tin silicide (SnSi₁₃) in Imm2, B substitutional on Si (BSi) (site 1 of 7), 1 out of 26 by hybrid DFT (HSE06) -> calculated largest gap near EF 0.474 eV, calculated HOMO-LUMO gap 0.000 eV
MgRhZn intermetallic, (001)-cut slab, approximately 14 Å thick, indexed in the ordered unit cell, with Cd on the outermost Mg sites by hybrid DFT (HSE06) -> E_vac − EF 4.11 eV
Ba₂In₇Al intermetallic in P4̄m2, neutral Ba vacancy (VBa), 30-atom supercell, referenced to the pure elements by MACE-MPA-0 (machine-learned potential) -> E_f 2.60 eV
magnesium silver fluoride (MgAgF₄) in P2₁/c, (001) surface, 10.8-Å-thick slab by DFT (r2SCAN) -> DOS near EF (about ±0.2 eV) 0.661 states/eV per atom
barium strontium gold oxide (Ba₂Sr₃Au₂O₈) in Fmm2 by DFT (r2SCAN) -> electron effective mass 0.55 m0
NiPt₂Ag₅ intermetallic in Cmmm by DFT (PBEsol) -> ΔE_mix vs. Cmmm Pt₃Ag₅ and Cmmm Ni₃Ag₅ -20.47 meV per atom, isotropic Poisson ratio (VRH) 0.386, longitudinal sound speed in the polycrystalline material 4.021 km s⁻¹, vt (polycrystal) 1.731 km s⁻¹, Debye characteristic temperature from elastic data 234.1 K
Nb6CuP2 in P-62m by AM05 -> formation enthalpy -0.48 eV atom⁻¹
α-quartz GeO2 in P3121, Ni substituting for Ge, 11.1% Ni by DFT (PBEsol) -> M_tot per cell 4 Bohr magnetons, largest single-site spin moment (m_max) 1.971 Bohr magnetons
La₂AgCu intermetallic in Pmn2₁, (100) surface, 4.7-Å-thick slab by r²SCAN+SOC -> E_vac − EF 2.94 eV
titanium gallium nitride (Ti₂GaN) in P6₃/mmc, Nb substitutional on Ga (NbGa), 1 out of 8 by optPBE-vdW -> DOS near EF (about ±0.4 eV) 0.519 states/eV per atom
calcium platinum arsenide (CaPtAs) in P6̄m2, (112̄0) surface, 4.2-Å-thick slab by MVS -> DOS near EF (about ±0.2 eV) 0.616 states/eV per atom
SrCuBi intermetallic in R3m by hybrid DFT (HSE06) -> DOS near EF (about ±0.4 eV) 0.090 states/eV per atom
zirconium molybdenum oxide (ZrMo₂O₈) in P3̄m1, As substitutional on Mo (AsMo), 25% As substitution by rev-vdW-DF2 -> M_tot per cell 1.003 Bohr magnetons, largest single-site spin moment (m_max) 0.459 Bohr magnetons
gold antimonide (Au₈Sb) in I4/mmm, (100) surface, 8.9-Å-thick slab by hybrid DFT (HSE06) (remark: doubtful) -> E_vac − EF 4.90 eV
K₂CdGeSe₂S₂ in C2 by DFT (LDA) -> calculated energy band gap 2.14 eV
LiP in P21/c, Te substituting for P (4-fold site), 1 in 32 by DFT (r2SCAN) -> M_tot per cell 1 Bohr magnetons, largest single-site spin moment (m_max) 0.235 Bohr magnetons
fluorite-type MgF₂ in Fm3̄m by DFT (PBEsol) -> bulk elastic modulus 114 GPa [lab value: MgF2 (P42/mnm): bulk modulus = 105.1 GPa (Brillouin scattering at room temperature)]
TiCu₂ intermetallic in P6₃/mmc by DFT (PBEsol) -> calculated energy band gap 0.00 eV
Cd3Zn5Te8 in Pmm2, neutral Zn-on-Te antisite (site 2 of 6), 32-atom cell, from the pure elements by r²SCAN+rVV10 (remark: doubtful) -> E_f 3.44 eV
rubidium sodium copper antimonide (RbNaCuSb) in P2₁/m by DFT (PBEsol) -> bulk elastic modulus 24 GPa
GeSiO₄ in Cmmm, (010) surface, 9.2-Å-thick slab by r²SCAN+D3(BJ)-ATM -> surface energy per unit area 1.54 J m⁻²
Sc₅SiSe₃S in Cm by HSE12s -> calculated energy band gap 0.00 eV
Ge₄Si₃C₃ in Cm, neutral Ge vacancy (VGe) (next to 1 C), 30-atom supercell, referenced to the pure elements by DFT (r2SCAN) (remark: doubtful: the cell's symmetry or starting geometry may have kept it from a lower structure) -> E_f 0.51 eV
BaBe₂ZnB₂O₆F₂ in P3̄, neutral antisite Zn on the Be sublattice (ZnBe), 42-atom supercell, referenced to the pure elements by DFT (PBEsol) -> E_f 3.57 eV
Sr2Ni3 in P-3m1 by DFT (r2SCAN) -> formation enthalpy -0.05 eV atom⁻¹
LaScPd₂ intermetallic in P4/mmm, (110) surface, 7.2-Å-thick slab by hybrid DFT (HSE06) -> calculated energy band gap 0.00 eV
MgCd2S3 in Cm by DFT (r2SCAN) -> a-axis length 15.13 Å, b-axis lattice constant 4.117 Å, c-axis length 9.764 Å
MgZr₃Ti₂ intermetallic in P4/mmm by DFT (PBEsol) -> DOS near EF (about ±0.4 eV) 1.102 states/eV per atom
strontium titanium fluoride (SrTiF₅) in C2/c, neutral Ti vacancy (VTi), 28-atom supercell by hybrid DFT (HSE06) -> calculated largest gap near EF 4.288 eV, calculated HOMO-LUMO gap 4.288 eV, M_tot per cell 0.000 Bohr magnetons, largest single-site spin moment (m_max) 0.000 Bohr magnetons
Ga₃AlSiO₈ in Cm by hybrid DFT (HSE06) -> calculated largest gap near EF 4.974 eV, calculated HOMO-LUMO gap 4.974 eV
Sc5HfN4 in C2/m, (100) surface, 13.4 Å film by DFT (r2SCAN) -> surface energy per unit area 1.21 J m⁻²
MoSi2-type Ti₂Pd, Sc substitutional on Ti (ScTi), 1 out of 18 by DFT (r2SCAN) -> a-axis length 3.112 Å, c-axis length 9.978 Å, mean dopant–neighbour distance over the 14 closest atoms 2.975 Å, change in average atomic volume 1.099 %